crystal	space group	expt.	theory	computed bandgap energy [eV]
CoTa2O6	P42/mnm	band gap 3.22 eV (trirutile, powder, UV-Vis diffuse reflectance)	HSE	3.88
Li2Ni3Zn4	P-3m1	-	r²SCAN	0.00
La4Sn2Sb	I-42d	-	r²SCAN	0.00
Sc2Ti2O7	Fd-3m	-	HSE	4.05
La3Sc2Ga3O12 garnet	-	-	HSE	5.04
Ca6SiO8	Fm-3m	-	r²SCAN	3.23
Hg(OH)F	P212121	-	HSE	3.22
NaSn3Se4	Cmmm	-	r2SCAN+rVV10	0.00
CuMg2InSe4	I-42m	-	HSE	1.86
Li2MgH4	Cmmm	-	HSE	5.04
ZnAlON	Pmc21	-	r²SCAN	2.49
NaNb3Te4O16	P21/m	-	r²SCAN	2.44